First-principles data

Task: estimate the vdW-DF3-opt2 result for triclinic C16H10ZnN4O2 in P-1.
Answer: calculated smallest direct gap 2.455 eV

Q: What does EAM (force field) give for tetragonal CoPd3Ni4 in P4/mmm (remark: without LO-TO splitting)?
A: The highest zone-center phonon is 280 cm-1.

Q: What does DFT-HSE06 give for triclinic PbSnSe2 in P-1?
A: The calculated smallest direct gap is 1.126 eV.

Q: What does WC give for LiS in F-43m?
A: The density of states within about 0.2 eV of the Fermi level is 1.463 states/eV per atom and the mean Fermi velocity is 2.754 10⁵ m/s.

As measured, TiSe2 (1T, normal state (1x1x1), P-3m1) at ambient pressure has a band gap of 0.08 eV (300 K, ARPES).
Task: estimate the HSE06+D3(BJ) result for hexagonal TiSe2 (titanium diselenide) in P6_3mc (at 4 gigapascals).
Answer: calculated band gap 0.00 eV

Q: What does DFT-HSE06 give for hexagonal Os3Ge in P6_3/mmc?
A: The density of states within about 0.2 eV of the Fermi level is 0.811 states/eV per atom.

Q: What does rev-vdW-DF2 give for monoclinic ZrTi2Se6 in C2/m (-2% isotropic strain within the (001) plane)?
A: The calculated band gap is 0.00 eV.

Q: What does PET-OMat-S (machine-learned potential) give for Ba2CdBi2 in Cmc21?
A: The volume is 41.4 Å³/atom.